bismuthinite (Bi2S3) by LAK → unit-cell parameter a 11.947 angstrom, cell parameter along the b axis 4.075 angstrom, lattice constant c 11.522 angstrom; vs lab value: a = 11.354, b = 3.991, c = 11.188 Å (diffraction, on the paper's own axes)
KBaB5O9 (P21/c) by HSEsol → unit-cell parameter a 6.642 angstrom, cell parameter along the b axis 14.431 angstrom, lattice constant c 8.460 angstrom, interaxial angle β 104.62 degrees
YbB6 (Pm-3m) by r2SCANh → unit-cell parameter a 4.117 angstrom; vs lab value: a = 4.14 Å (cubic)
Ba2V4Te3O18 (C2/c) by PBE+D3 → unit-cell parameter a 20.065 angstrom, cell parameter along the b axis 5.591 angstrom, lattice constant c 14.755 angstrom, interaxial angle β 99.01 degrees